KSrVO4 (Pnma): theory against experiment

Volume. Calculations give 15.17 Å³/atom with PET-OMAD-S (machine-learned potential), 15.12 Å³/atom with r2SCAN+rVV10, 16.1 Å³/atom with GGA-PBE and 15.41 Å³/atom with r²SCAN. Experiment gives 15.30 Å³/atom (diffraction).